Simulation summary

tetragonal FeGa3 (iron trigallide) in P4_2/mnm
functional: r²SCAN+rVV10
average volume per atom: 15.4 Å^3/atom
lab value: volume = 16.07 Å³/atom (diffraction)

Ni8RhGa in Cmmm
functional: GGA-PBEsol
E_form: -0.11 eV per atom

trigonal Ni25Lu3 in P3m1
functional: r²SCAN
elastic shear modulus: 87 GPa
Young modulus: 224 GPa

monoclinic Sn4Ir2GeSi(100) slab in P2_1, slab: large
functional: RPBE
E_ads(C) from RPBE: 3.93 eV
ΔE_CH3* (RPBE): 0.79 eV
RPBE adsorption energy of C relative to that of CH3: 3.14 eV

Heusler PbPd2Ho(110) slab
functional: r²SCAN
E_vac − EF: 3.65 eV

Bi4GeS7 in P-3m1
functional: HSE06+D3
calculated minimum direct band gap: 1.06 eV
calculated Eg^SOC: 0.48 eV
calculated density: 6.60 g/cm^3
decomposition energy (negative if stable): 65 meV atom⁻¹

monoclinic UPb3O6 in C2/c
functional: r²SCAN
calculated density: 8.84 g/cm^3
decomposition energy (negative if stable): 29 meV atom⁻¹
atomization energy per atom: 5.19 eV per atom

monoclinic Sn3CoBr3 in P2_1/m
functional: r²SCAN+rVV10
remark: the magnetic order is undecided
maximum local magnetic moment: 0.81 μ_B
μ_0M_s: 0.03 T
magnitude of the spin polarisation of the Fermi-level density of states: 16 %
magnetic energy difference ΔE = E_other − EFM (lowest-energy other order): 1 meV per magnetic atom

monoclinic MgSnO4H2 in Pm
functional: r²SCAN+rVV10
calculated band gap: 3.47 eV

hexagonal OsLaSiH2 in P6_3/mmc
functional: GGA-PBEsol
calculated density: 8.88 g/cm^3
DOS at EF: 0.43 per eV per atom

Sc5N7 in P4/mmm
functional: r²SCAN
E_form: -1.71 eV per atom

orthorhombic SrTl2O4 in Pnma
functional: r²SCAN
E_form: -1.49 eV per atom

Ta7W in Im-3m
functional: r²SCAN+rVV10
average volume per atom: 17.5 Å^3/atom

TlSe-type thallium indium selenide
functional: LAK
magnetization M: 0.00 μB per atom

orthorhombic Ni2MgO4 in Cccm
functional: r²SCAN+U
calculated density: 4.91 g/cm^3
decomposition energy (negative if stable): 4 meV atom⁻¹

CaPtGa2 in Cmcm
functional: r²SCAN
elastic shear modulus: 35 GPa
Young modulus: 90 GPa